crystal & space group & experimental value & theory & result \\
\hline
NbMoN & P4/nmm & - & GGA-PBE & formation energy -0.77 eV/atom \\
RbBiIn2O6 & P63/m & - & r²SCAN & density 5.45 g/cm³; energy above competing phases 37 meV/atom; cohesive energy 4.01 eV/atom \\
LiNiPdSi & F$\bar{4}$3m & - & r²SCAN & shear modulus 48 GPa; Young's modulus 132 GPa \\
Sr2Co2O5 & Pmc21 & Sr2Co2O5 (Ima2): volume = 13.36 Å³/atom (diffraction) & HSE & volume 13.3 Å³/atom \\
YAlO3 & Pnma & - & HSE & computed band gap 7.36 eV \\
Fr2KYCl6 & P-3m1 & - & r2SCAN0 & formation energy -2.47 eV/atom \\
LuAuGe & F-43m & - & r²SCAN & net magnetic moment 0.00 μB/atom \\
Be7SiB2C2 & P-4m2 & - & r2SCAN+rVV10 & net magnetic moment 0.00 μB/atom \\